- Ge2Sc2Te5 (P-3m1): HSE03 calculated lowest direct bandgap 0.940 eV
- magnesium nickel iron oxide MgNiFe4O8 (R3m), -0.8% biaxial strain in the (0001) plane: BLYP (remark: not the ground state) magnetization M 1.35 μ_B/atom [measured: MgNiFe4O8 (alloy, Fd-3m): saturation moment per atom 0.2132 μB (nanostructure, 5 K, SQUID saturation magnetization)]